Computed values

| Formula | Space group | Functional | Atomic volume [Å³ per atom] | expt. |
|---|---|---|---|---|
| CsCuAl₂Hf₄N₈ | P3̄m1 | r2SCAN | 13.1 | - |
| rubidium sodium tantalum phosphide RbNa₂TaP₈ | P4/nnc | r2SCAN+rVV10 | 26.1 | - |
| hafnium niobium carbide Hf₅Nb₄C₆ | C2/m | r2SCAN | 13.9 | - |
| lithium yttrium bromide LiY₂Br₃ | I4/mmm | r2SCAN | 26.6 | - |
| disilicon dinitride oxide | Imm2 | r2SCAN | 12.0 | Si2ON2 (Cmc21): volume 11.81 Å³/atom (diffraction) |
| WRu2Os | Ama2 | r2SCAN | 14.2 | - |
| hafnium cobalt silicide HfCoSi | Pnma | r2SCAN | 14.3 | - |
| thorium palladium germanide ThPd₂Ge₂ | I4/mmm | r2SCAN | 18.9 | - |